First-principles data

1. Eu3H (P6_3/mcm, No. 193): r2SCAN magnetic moment per atom 0.00 Bohr magnetons per atom
2. PdAl4Si (R-3m), (01-18) surface: r2SCAN specific surface energy 1.13 J m-2
3. ThB2C (R-3m, No. 166): PBEsol formation energy per atom -0.55 eV per atom
4. ZnMnO(PO4) (C2/c): r2SCAN+U magnetic moment per atom 0.00 Bohr magnetons per atom
5. HgIn4Te3 (P-43m, No. 215): r2SCAN+rVV10 atomic volume 37.4 Å3/atom
6. GdZrSb (I4/mmm, No. 139): r2SCAN bulk modulus K 79 GPa
7. La2SI2 (R-3m, No. 166): r2SCAN+rVV10 shear modulus 14 GPa, Young's modulus (Y) 35 GPa
8. Ti8C3N4 (010) (C2/m, No. 12): r2SCAN specific surface energy 1.71 J m-2
9. Ca2Pd2Si (Fdd2, No. 43): r2SCAN magnetic moment per atom 0.00 Bohr magnetons per atom
10. ordered Ge0.5Si0.5S2 (I-4, No. 82), Zn interstitial (Zn_i): r2SCAN (remark: with the framework broken) Zn binding energy (one added atom) -0.91 eV
11. Ba2TeBr2 (Pnma): r2SCAN magnetic moment per atom 0.00 Bohr magnetons per atom
12. SrRu3O9 (010) (P2_1/m, No. 11): r2SCAN work function Φ 5.13 eV
13. γ-Ba4Ta2O9 (P6_3/m, No. 176): an estimate of Ce³⁺'s light (r2SCAN+U ΔSCF and a learned potential's force constants, scaled to measurement) estimated Ce³⁺ 5d→4f emission energy 2.92 eV
14. BaBi2O4 (C2/m): r2SCAN+rVV10 static εr 19.4
15. Cr23C6-type Fe23B6: r2SCAN atomic volume 10.5 Å3/atom; vs lab value: volume 10.74 Å³/atom (diffraction)
16. LaP3O9 (110) (C222_1, No. 20): r2SCAN+rVV10 specific surface energy 0.65 J m-2
17. ThTaN3 (100) (Pnma, No. 62): r2SCAN IP 4.86 eV
18. MgZn2S3 (Cmc2_1, No. 36): r2SCAN+rVV10 volumetric mass density 3.41 g/cc, formation energy with respect to competing phases 28 meV atom⁻¹, cohesive energy (E_coh) 3.59 eV per atom
19. ReC4O4Cl (P2_1/c, No. 14): r2SCAN+rVV10 bulk modulus K 14 GPa
20. CrRhAs (P-62m, No. 189): r2SCAN formation energy per atom -0.43 eV per atom
21. MgZr3Zn4 (001) (I4/mmm, No. 139): r2SCAN (remark: on the MgZr side of (001), O next to Mg and Zr, H to Zr) r2SCAN E_act for H2O_ads dissociation 0.47 eV, ETS(H2O dissociation, r²SCAN) -0.377 eV
22. SbO(PO4) (C2/c, No. 15): r2SCAN volumetric mass density 4.43 g/cc, formation energy with respect to competing phases -104 meV atom⁻¹, cohesive energy (E_coh) 4.78 eV per atom
23. Cu2HgGeSeS3 (Cm), (010) surface: r2SCAN (remark: on (010), next to Cu, Hg and S) dissociative chemisorption energy of H2 with fragments on neighbouring sites at the r²SCAN level 0.04 eV
24. Sr3BiN (11-20) (P6_3/mmc, No. 194): r2SCAN specific surface energy 0.72 J m-2
25. Zr4C2O (C2/m, No. 12): r2SCAN+rVV10 degree of elongation of the equilibrium particle shape 1.02, equilibrium morphology flatness 1.16, percentage area of the main crystallographic form in the equilibrium habit 40 %, weighted surface energy γ̄ (Wulff shape) 2.176 J m-2, E_f of a 5 nm nanoparticle -1.201 eV per atom, degree of sphericity of the equilibrium crystal habit 0.89
26. ZnInAsTe (R3m, No. 160): r2SCAN+rVV10 atomic volume 28.2 Å3/atom
27. LaMg4Ir (Pmma): r2SCAN bulk modulus K 51 GPa
28. BaBiO(BO3) (Pnma, No. 62), Si incorporated on the B sublattice (Si_B): the study of a defect in HSE06 (with r2SCAN+rVV10's lattice and size correction) depth of the deepest CTL from the closest band edge (HSE06 hybrid functional) 2.08 eV, Si donor level below the conduction band minimum (HSE06) 2.08 eV
29. MgPtZn (Cmcm, No. 63): r2SCAN volumetric mass density 10.10 g/cc, cohesive energy (E_coh) 3.50 eV per atom, N(EF) 0.272 per eV per atom
30. GaNb3O9 (Pmc2_1, No. 26), F interstitial (F_i): r2SCAN, against HSE06's band edges defect donor level below the conduction band edge 2.04 eV, depth of the deepest CTL from the closest band edge 2.00 eV, acceptor level position above Ev 2.00 eV
31. SiSe (Pmma, No. 51): HSE06 theoretical bandgap energy 0.72 eV
32. NaInTe2 (I4/mcm, No. 140): the study of doping limits (r2SCAN+rVV10, against HSE06's band edges) p-type Fermi level limit above Ev -0.11 eV, n-type doping limit (E_CBM − EF) 0.16 eV